Formula & Symmetry & Theory & Remark & Mean atomic volume [A^3/atom] & lab value \\
\hline
RbCuZrS3 & Cmcm & DFT (LDA) & - & 21.0 & - \\
CuNb$_3$O$_8$ & P2$_1$/c, no. 14 & HSEsol & - & 11.4 & volume = 11.67 Å³/atom (diffraction) \\
TiCl4 & P21/c & HSE06+D3 & - & 28.9 & volume = 29.62 Å³/atom (150 K, diffraction) \\
schafarzikite (FeSb$_2$O$_4$) & - & optB86b-vdW & - & 15.3 & volume = 15.60 Å³/atom (diffraction) \\
P$_2$Se$_5$ & P2$_1$/c, no. 14 & BLYP & it relaxed far from the starting structure & 163.8 & volume = 26.97 Å³/atom (295 K, diffraction) \\
Tl$_2$Cd$_2$(SO$_4$)$_3$ & P2$_1$3, no. 198 & DFT-HSE06 & - & 15.3 & volume = 14.69 Å³/atom (diffraction) \\
La$_3$S$_4$ & I$\bar{4}$3d, no. 220 & DFT-HSE06 & - & 23.6 & volume = 23.76 Å³/atom (diffraction) \\
Cs$_5$P$_5$Se$_{12}$ & P$\bar{4}$, no. 81 & RPBE & - & 41.1 & volume = 33.46 Å³/atom (292 K, diffraction) \\